First-principles data

Zr3CuZn2 (P4mm) | r²SCAN+D3(BJ)-ATM+SOC | density of states within about 0.2 eV of the Fermi level 0.620 states/eV per atom
rock-salt zirconium carbide (Fm3̄m), -1.5% biaxial strain in the (110) plane | MS-PBEl | density of states within about 0.2 eV of the Fermi level 0.142 states/eV per atom | energy relative to the unstrained cell 9.853 meV/atom | mean in-plane stress, positive in tension -7.893 GPa
tetragonal VAu₂ (I4/mmm) | SCAN+rVV10 (remark: not the ground state) | density of states within about 0.2 eV of the Fermi level 0.603 states/eV per atom | mean Fermi velocity 3.630 10⁵ m/s | spin polarisation near the Fermi level 58.77 % | largest spin moment on one atom 1.979 μB
tetragonal LaAg₂GeSi (I4mm), +1.2% biaxial strain in the (001) plane | TPSS | density of states within about 0.2 eV of the Fermi level 0.272 states/eV per atom
orthorhombic WNbO₄ (Imm2) | hybrid DFT (HSE06) | density of states within about 0.2 eV of the Fermi level 0.190 states/eV per atom
rhombohedral CdSnAsSb (R3m), +4.5% uniaxial strain along [0001] | DFT (r2SCAN) | density of states within about 0.2 eV of the Fermi level 0.048 states/eV per atom | energy relative to the unstrained cell 12.06 meV/atom | uniaxial stress, positive in tension 2.533 GPa
tetragonal SrAgPt₂Sn (I4̄m2), on the lattice of SrMgPt2Sn | optB88-vdW | density of states within about 0.2 eV of the Fermi level 0.494 states/eV per atom
tetragonal Ti₆Ga₂C (P4/mmm), +2% uniaxial strain along [001] | DFT (LDA) | density of states within about 0.2 eV of the Fermi level 1.042 states/eV per atom | energy relative to the unstrained cell 2.473 meV/atom | uniaxial stress, positive in tension 2.825 GPa
hexagonal YHfPt₄Si₂ (P6̄m2) | hybrid DFT (HSE06) | density of states within about 0.2 eV of the Fermi level 0.131 states/eV per atom
hexagonal W₃Ta₂C₅ (P6̄m2), on the lattice of W3Mo2C5 | DFT (r2SCAN) | density of states within about 0.2 eV of the Fermi level 0.386 states/eV per atom
cubic Y₂Sc₆C (Fm3̄m), on the lattice of Y2Sc6O | DFT (PBEsol) | density of states within about 0.2 eV of the Fermi level 1.593 states/eV per atom
tetragonal CaCuPtSi₂ (I4̄m2), +2.4% biaxial strain in the (001) plane | hybrid DFT (HSE06) | density of states within about 0.2 eV of the Fermi level 0.335 states/eV per atom | energy relative to the unstrained cell 9.749 meV/atom | mean in-plane stress, positive in tension 3.757 GPa
monoclinic Ba₄PtPd (C2/m) | LDA+U | density of states within about 0.2 eV of the Fermi level 0.460 states/eV per atom
orthorhombic Sr₃Fe₂O₅ (Immm), at 4 GPa | DFT (r2SCAN) | density of states within about 0.2 eV of the Fermi level 0.222 states/eV per atom | spin polarisation near the Fermi level -68.20 % | largest spin moment on one atom 3.210 μB [expt.: Sr3Fe2O5 (Immm): ordered moment = 2.76 μB (for Fe, at 1.4 K, by neutron diffraction, on a powder)]
hexagonal HfScB₄ (P6/mmm) | WC | density of states within about 0.2 eV of the Fermi level 0.224 states/eV per atom
CrB-type niobium monoboride (Cmcm) | optB86b-vdW | density of states within about 0.2 eV of the Fermi level 0.239 states/eV per atom | mean Fermi velocity 5.941 10⁵ m/s
Ba2CuO2F2 (I4/mmm), +3.6% shear strain between [110] and [001] | TM | density of states within about 0.2 eV of the Fermi level 0.107 states/eV per atom
orthorhombic WPd₂ (Immm) | hybrid DFT (HSE06) | density of states within about 0.2 eV of the Fermi level 0.409 states/eV per atom | mean Fermi velocity 6.645 10⁵ m/s | shear modulus (Hill average) 119.8 GPa | Young's modulus (Hill average) 312.6 GPa | Poisson's ratio (Hill average) 0.305 | longitudinal speed of sound in a polycrystal 5.348 km/s
tetragonal Fr₂WOCl₅ (I4mm), at 8 GPa | r²SCAN+SOC | density of states within about 0.2 eV of the Fermi level 0.365 states/eV per atom
orthorhombic ordered Sn₀.₂₅Si₀.₇₅ (Cmcm), -3% biaxial strain in the (001) plane | DFT (PBEsol) | density of states within about 0.2 eV of the Fermi level 0.134 states/eV per atom | energy relative to the unstrained cell 18.77 meV/atom | mean in-plane stress, positive in tension -4.092 GPa
AuAgIn3Sn (Pmm2) | GAM | density of states within about 0.2 eV of the Fermi level 0.413 states/eV per atom
hexagonal TaGeSe₂ (P6̄m2) | HISS | density of states within about 0.2 eV of the Fermi level 0.370 states/eV per atom | mean Fermi velocity 5.113 10⁵ m/s | shear modulus (Hill average) 35.50 GPa | Young's modulus (Hill average) 91.76 GPa | elastic constant C11 150.7 GPa | elastic constant C12 35.94 GPa
tetragonal Mo₂Al (I4/mcm) | hybrid DFT (HSE06) | density of states within about 0.2 eV of the Fermi level 0.504 states/eV per atom | shear modulus (Hill average) 103.1 GPa | Young's modulus (Hill average) 267.2 GPa | elastic constant C11 333.2 GPa | elastic constant C12 201.5 GPa | elastic constant C13 132.1 GPa
rhombohedral Cu₃S₂ (R32), on the lattice of Pd3S2 | DFT (r2SCAN) (remark: doubtful: the average over energy may be far from the value at the Fermi level itself, and can even change the other way) | density of states within about 0.2 eV of the Fermi level 1.050 states/eV per atom